Simulation summary

Within PBEsol, In2Ga2As3Bi (P3m1) is found to have a DOS within ~0.2 eV of EF of 0.136 states/eV per atom.
Li3Pb (Fm-3m, no. 225) was studied in PBE, where its average volume per atom equals 19 Å³/atom. When it is measured, the volume is 18.69 Å³/atom (diffraction).
Within PBEsol, AlPO4 (I-4) (-2% biaxial strain in the (001) plane) (remark: without LO-TO splitting) is found to have a maximum zone-center phonon frequency (no LO-TO splitting) of 1084 cm⁻¹.
α-lead(II) fluoride (Pnma, no. 62) ((010) in-plane biaxial strain of +0.5%) was studied in PBE, where its average electron effective mass equals 0.82 mₑ.
Within PBE+D3, InAlO3 (R-3c, no. 167) is found to have an average volume per atom of 10 Å³/atom.
Within MACE-MPA-0 (machine-learned potential), GeZnO2 (Pmn21) is found to have an average volume per atom of 16 Å³/atom.
Within LDA, TiWO5 (Amm2) (+1.6% uniaxial strain along [010]) is found to have an average volume per atom of 13 Å³/atom.
ScBN2 (R-3m, no. 166) was studied in PBEsol (remark: doubtful: the cell is unstable against strain in DFT), where its second-order elastic constant C11 equals 273.8 GPa, its second-order elastic constant C12 equals 365.1 GPa, its second-order elastic constant C13 equals 130.0 GPa, its second-order elastic constant C33 equals 556.6 GPa and its second-order elastic constant C44 equals -12.21 GPa.
Within PBEsol, NaLaTi2O6 (sodium lanthanum titanate) (I-42m, no. 121) (remark: doubtful) is found to have a harmonic average of the effective mass of holes over crystal directions of 1.953 mₑ.
Within PBE, Ge4S7Se (R3m) is found to have an a-axis lattice constant of 7.081 Å, a unit-cell parameter c of 17.11 Å, a density ρ of 3.981 g cm⁻³ and an avg. NN distance rNN of 2.447 Å.
ferrite (iron) (pressurized to 6 GPa) was studied in PBE, where its DOS within ~0.2 eV of EF equals 0.933 states/eV per atom, its average Fermi velocity equals 4.019 10⁵ m/s, its spin polarization ratio near the Fermi energy equals 47.64 %, its maximum site-projected spin moment equals 2.249 μ_B, its direction-averaged Drude plasma frequency equals 6.743 eV and its ρ0λ averaged over transport directions equals 5.412 10⁻¹⁶ Ω m². In the lab, Fe (Im-3m) at ambient pressure shows an ordered moment of 2.18 μB (for Fe, spin moment, 3d plus 4s, neutron diffraction) and a plasma energy of 4.09 eV (by Drude fit to optical constants).
W3MoO12 (P4mm) (-0.8% biaxial strain in the (001) plane) was studied in PBE, where its out-of-plane strain ε⊥ for the (001) orientation equals 1.025 %.